Compound  Symmetry  System  Theory  Volume [Å³/atom]  expt.
CsPt2Ge2  I4/mmm  -  r²SCAN  25.3  -
vanadium pentoxide (V2O5)  P-4m2, #115  -  r²SCAN  12.6  V2O5 (Pmmn): volume 12.65 Å³/atom (diffraction)
Mo2Pd  I4/mmm, #139  without spin polarization  r²SCAN  15.4  -
cadmium telluride (CdTe)  Pbca, #61  -  r2SCAN+rVV10  34.9  CdTe (F-43m): volume 34.01 Å³/atom (diffraction)
TiSn2O6  Pbcn, #60  -  HSE06  11.2  -
KPt2Sn  Pmmn, #59  -  r²SCAN  26.5  -
Y7As3Se6  P-31m, #162  -  r2SCANh  27.4  -
Cs7LiPt4Br8Cl16  Cm  -  HSEsol  30.7  -
ScZrW2MoC5  Pmn2_1, #31  -  r²SCAN  11.1  -
Zr2Ta2C3  R-3m, #166  -  r²SCAN  13.4  -
CsAlTaSi2N5  P3, #143  -  r2SCAN+rVV10  18.3  -
Zn4Ga4Ti4Sn5SiO30  Amm2  -  r2SCANh  11.8  -
CeNiCu  Pnma, #62  -  r²SCAN  17.1  -
Li2Ag8Pb5Mg5S20  I-4, #82  -  r2SCAN+rVV10  19.5  -
Zn2In2Al3SbN8  P1  -  r2SCAN+rVV10  12.4  -
Ni2SnTe3  P2_1, #4  -  r²SCAN  21.4  -
PdTi4Te8  P-3m1  -  r²SCAN  26.2  -
CuGe3SbTe  P3m1, #156  -  r2SCAN+rVV10  25.4  -
Al18AsN17  I-42d, #122  -  r²SCAN  10.9  -
NbSiP  C2/m, #12  -  r²SCAN  16.8  -
La3Sc2Si3O9N3  R-3c, #167  -  HSE06  12.6  -
ordered Hg0.25Zn2.75Ga0.5Al0.5S4Cl  P-4, #81  -  r2SCAN+rVV10  21.1  -
Ti2Mo2Al  R-3m, #166  -  r²SCAN  15.8  -
Rb2Ni9In11  R-3m, #166  -  r²SCAN  21.1  -
Zr3Os2Hg2  I4/mmm, #139  -  r²SCAN  19.4  -
chalcopyrite cadmium tin arsenide  -  without spin polarization  r2SCAN+rVV10  28.0  -
TiWN2  P6_3/mmc, #194  -  r²SCAN  9.9  -
NaMgZnBeScSe5  Pm, #6  -  r²SCAN  21.4  -
ordered Ba0.5Sr0.5Pd2Si2  P4/mmm, #123  -  r²SCAN  20.0  -
InSnNb2S4  P-3m1  -  r2SCAN+rVV10  20.8  -
HgGaS2Cl  Pmn2_1, #31  -  r2SCAN+rVV10  24.5  -
In2AsP  I-42d  -  HSE06  27.1  -